Within DFT-r2SCAN, Cd8Te7S (F-43m) is found to have an enthalpy of formation of -0.6 eV/atom.
Within DFT-r2SCAN, Fe5Pd7 (C2/m) is found to have an enthalpy of formation of -0.1 eV/atom.
Within DFT-HSE06, Zn4Cr3Sb(P2O7)4 (P1) is found to have an enthalpy of formation of -2.1 eV/atom.
Mn3Fe (Pmmm) was studied in DFT-r2SCAN, where its enthalpy of formation equals 0.0 eV/atom.
Mo₅AlGe₂ (I4/mcm) was studied in DFT-r2SCAN, where its enthalpy of formation equals -0.1 eV/atom.
Within r2SCANh, ordered Ba₀.₇₅Sr₀.₁₈₇₅Ca₀.₀₆₂₅TiO₃ (I4mm) is found to have an enthalpy of formation of -3.4 eV/atom.
Pt₃TlAs (P4/nmm) was studied in r2SCAN+rVV10, where its enthalpy of formation equals -0.1 eV/atom.
wurtsalt ZnZrN₂ (P3m1) was studied in r2SCAN+rVV10, where its enthalpy of formation equals -1.2 eV/atom.
Within r2SCAN+rVV10, PbGeO₄ (I4₁/a) is found to have an enthalpy of formation of -1.4 eV/atom.
SrSi (Immm) was studied in r2SCAN+rVV10, where its enthalpy of formation equals -0.5 eV/atom. When SrSi (Cmcm) is measured, the formation enthalpy is -103.4 kJ/mol (powder, 298 K, Knudsen effusion mass spectrometry and weight loss).
Within DFT-r2SCAN, LuPd₂Cu (Pnma) is found to have an enthalpy of formation of -0.6 eV/atom.
LaFeGe₃ (I4mm) was studied in DFT-r2SCAN, where its enthalpy of formation equals -0.4 eV/atom.
CsCl-type YSb (Pm-3m) was studied in r2SCAN+rVV10, where its enthalpy of formation equals -1.0 eV/atom. As measured, YSb (NaCl type, Fm-3m) has a formation enthalpy of -50 kcal/mol.
hcp zinc (no spin) was studied in r2SCAN+rVV10, where its enthalpy of formation equals 0.0 eV/atom.
LiSbF4 (P213) was studied in r2SCAN+rVV10, where its enthalpy of formation equals -2.8 eV/atom.
Within DFT-r2SCAN, Mn₂Ti₃O₈ (C2/m) is found to have an enthalpy of formation of -2.9 eV/atom.
LiTbO2 (Pnma) was studied in DFT-HSE06, where its enthalpy of formation equals -3.0 eV/atom.
C15 Laves phase TaV₂ was studied in DFT-r2SCAN, where its enthalpy of formation equals -0.1 eV/atom.
ZrFe₂Si₂ (I4/mmm) was studied in DFT-r2SCAN, where its enthalpy of formation equals -0.6 eV/atom.
Within DFT-r2SCAN, LaZr₅N₄ (C2/m) is found to have an enthalpy of formation of -1.4 eV/atom.
Within r2SCANh, Cu₂SiTe₂Se (Cmc2₁) is found to have an enthalpy of formation of -0.2 eV/atom.
Fe₃Co₃Sn₂ (Pmmm) was studied in DFT-r2SCAN, where its enthalpy of formation equals 0.1 eV/atom.
Within DFT-r2SCAN, BiZrO₄ (P1̄) is found to have an enthalpy of formation of -2.4 eV/atom.
Within DFT-r2SCAN, PtZr₂₃N₁₂ (Pmm2) is found to have an enthalpy of formation of -1.3 eV/atom.
Within DFT-r2SCAN, Ti3SiC (Cmcm) is found to have an enthalpy of formation of -0.9 eV/atom.
Within DFT-r2SCAN, Sc3AlTiGe3O14 (Cm) (no spin) is found to have an enthalpy of formation of -2.8 eV/atom.
Ti₂MnFe₃ (P6₃/mmc) was studied in DFT-r2SCAN, where its enthalpy of formation equals -0.2 eV/atom.
SrNiAl4 (Pmma) was studied in DFT-r2SCAN, where its enthalpy of formation equals -0.4 eV/atom.
Within DFT-HSE06, ordered Ag₂Ga₀.₁₂₅Al₀.₈₇₅BO₄ (I4̄) is found to have an enthalpy of formation of -1.7 eV/atom.
HgGaSbTe (R3m) was studied in DFT-r2SCAN, where its enthalpy of formation equals -0.2 eV/atom.
Within r2SCAN+rVV10, TlAg₂AlTe₄ (I4̄) is found to have an enthalpy of formation of -0.3 eV/atom.
Within DFT-r2SCAN, Li₂AuGe (F4̄3m) is found to have an enthalpy of formation of -0.5 eV/atom.